AuCu3-type ScIn3 (Pm-3m): theory against experiment

Volume
- calculated, LDA+U: 21.27 Å³/atom
- calculated, SevenNet-l3i5 (machine-learned potential): 23.34 Å³/atom
- calculated, PBEsol: 22.08 Å³/atom
- calculated, r2SCAN: 22.65 Å³/atom
- calculated, PET-MAD-S 1.6 (machine-learned potential): 22.57 Å³/atom
- calculated, optB86b-vdW: 22.66 Å³/atom
- calculated, PBE: 23.35 Å³/atom
- calculated, r²SCAN+SOC: 22.71 Å³/atom
- calculated, LDA: 21.29 Å³/atom
- calculated, vdW-DF-cx: 22.48 Å³/atom
- calculated, WC: 22.09 Å³/atom
- calculated, rSCAN: 22.54 Å³/atom
- calculated, PET-OMAD-S (machine-learned potential): 21.99 Å³/atom
- calculated, PET-OMat-S (machine-learned potential): 23.52 Å³/atom
- experiment: 22.18 Å³/atom (diffraction)

Lattice constant a
- calculated, PBE: 4.538 Å
- calculated, PBEsol: 4.454 Å
- calculated, r2SCAN: 4.497 Å
- experiment: 4.477 Å (Cu3Au type)
- experiment: 4.46 Å (diffraction)